## LuTa3O9 in Pnma
PBEsol results
computed smallest direct gap: 2.774 eV

## CsSbTe2 in R3m, +3.6% shear strain between [0001] and [11-20]
HSE06 results
computed smallest direct gap: 1.659 eV
energy relative to the unstrained cell: 2.418 meV/atom
shear stress: 0.548 GPa

## tetragonal CHN in I4mm
revM06 results
computed smallest direct gap: 10.74 eV

## AlBaGeH in P3m1, +1.5% uniaxial strain along [0001]
HSE06@PBE results
computed smallest direct gap: 1.649 eV

## BiBrPo in P3m1
CAM-B3LYP results
computed smallest direct gap: 3.270 eV

## MgCd3Zn2Se6 in Cm
sX-LDA results
computed smallest direct gap: 1.698 eV

## BaNa2Nb2O7 in I4/mmm
PBEsol results
computed smallest direct gap: 2.007 eV

## IO6ScSi in P312
MS-B86bl results
computed smallest direct gap: 1.774 eV

## Ba2HgSbBi in Cmc21
HSE12 results
computed smallest direct gap: 0.399 eV

## ZnSnCl6 in P312
PBEsol+U+SOC results
computed smallest direct gap: 1.243 eV

## Cd4O8SiSn in P2/m, at 3 GPa
LAK results
computed smallest direct gap: 1.449 eV

## Na5NpO6 in C2/m, +1.5% biaxial strain in the (100) plane
r²SCAN results
computed smallest direct gap: 1.479 eV

## Cs3H4Pd2Rb in Amm2
HSE12 results
computed smallest direct gap: 2.166 eV

## CdK2P2Rb2 in R-3m
r²SCAN results
computed smallest direct gap: 1.218 eV

## keatite (O2Si), -1.5% uniaxial strain along [110]
HSE06 results
computed smallest direct gap: 7.497 eV
expt.: unstrained O2Si (P42/mnm): optical gap 8.75 eV (single crystal, 290 K, optical absorption threshold)

## Cl6CsI in R-3
HSE06 results
computed smallest direct gap: 3.364 eV
median energy of the optical transitions: 5.852 eV